DFT results

1. zincblende beryllium monoxide, +1.5% (001) biaxial strain: HSE06 hybrid DFT computed bandgap 8.4 eV [observed: unstrained BeO (wurtzite, P63mc): band gap 10.63 eV (77 K, direct)]
2. monoclinic PtAu₃ (C2/m), -2.4% (001) biaxial strain: r2SCAN meta-GGA wavenumber of the lowest-lying optical phonon at the Brillouin zone centre (negative if imaginary) 66.16 cm⁻¹
3. tetragonal BaMn₂Bi₂ (I4/mmm), under an applied pressure of 2 GPa: PBEsol+SOC electronic DOS in a window of about ±0.2 eV centered on the Fermi energy 0.156 states/eV per atom, largest on-site spin moment 3.813 μ_B, largest absolute orbital contribution to an atom's magnetic moment 0.097 μ_B [observed: BaMn2Bi2 (ThCr2Si2-type, I4/mmm) at ambient pressure: ordered moment 3.83 μB (single crystal, for Mn, 4 K, single-crystal neutron diffraction)]
4. SrLi2SiTe4 (I-42m), +0.8% biaxial strain in the (001) plane: HSE06 hybrid DFT computed minimum direct energy gap 1.315 eV, strain energy Es 0.553 meV/atom, mean biaxial stress (tension positive) 0.368 GPa